Simulation summary

r2SCAN meta-GGA predicts that Na4FeO3 (Cc) has a cell volume per atom of 14.9 A^3/atom. As measured, it has a volume of 14.99 Å³/atom (diffraction). r2SCAN meta-GGA predicts that LaAlF6 (Fm-3m, #225) has a cell volume per atom of 17.7 A^3/atom.